- PbSbAsO6 (P312): PBE bulk modulus B0 100 GPa
- CrPI (R3m), free-standing 2D crystal, 1 ML: rev-vdW-DF2 (remark: doubtful) E_vac − EF 4.56 eV
- Ge4Si (C2/m), Al substituting for Ge (site 2 of 4), 1 in 24: PBE (remark: doubtful) substitution energy E_sub 0.23 eV
- HfZrSe2Te2 (P-3m1), niobium incorporated on the hafnium sublattice, site fraction 1/4: vdW-DF (remark: doubtful: it includes the strain energy of another functional's geometry) substitution energy E_sub 1.52 eV
- K5Cl4I (C2/m), neutral potassium interstitial, supercell of 30 atoms: PBEsol+D3(BJ) (remark: doubtful: the moment doesn't fit the electron count, so bands are partly filled on this k-mesh) net spin magnetisation per cell 0.556 μB, largest on-site spin moment 0.006 μB
- monoclinic hafnium oxide, (001) slab, d_slab = 7.8 Å: HSEsol (remark: doubtful: the cells may differ in a second way, such as a distortion that only some of them made, so their differences needn't come from the stated change) theoretical VBM–CBM gap 5.79 eV; vs lab value: bulk HfO2 (monoclinic, P21/c): band gap 5.7 eV
- orthorhombic zinc monoantimonide (Pbca): r2SCAN cell parameter a 6.216 Å, lattice constant b 7.737 Å, lattice parameter c 8.135 Å, density 6.355 g/cm3, average nearest-neighbor distance 2.660 Å, shortest nearest-neighbor distance 2.658 Å; vs lab value: a = 6.205, b = 7.746, c = 8.103 Å (orthorhombic ZnSb, 300 K, powder XRD, on the paper's own axes), density 6.33 g/cm³ (orthorhombic, 298 K)
- rutile (titanium dioxide), neutral hydrogen interstitial, supercell of 24 atoms, under oxygen-rich conditions: LAK (remark: doubtful: it includes the strain energy of another functional's geometry) defect formation energy 0.88 eV
- Ga2AsSb (R3m), neutral arsenic on the antimony site (site 1 of 2), supercell of 32 atoms: r²SCAN+D3(BJ)-ATM DOS within ~0.4 eV of EF 0.023 states/eV per atom
- Ga2AlInO6 (R3): PBE+D3 ΘD (elastic) 590.2 K
- Ge5SSe2Te2 (R3m), (11-20) slab, d_slab = 8.0 Å: WC VBM depth below vacuum 4.81 eV
- MoSi7C8 (R3m), nitrogen incorporated on the carbon sublattice (site 5 of 8), 12.5% N-doped: r2SCAN cell parameter a 3.078 Å, lattice parameter c 61.73 Å, ⟨d⟩ from the doped site to its 4 NNs 1.892 Å, volume change per atom -0.890 %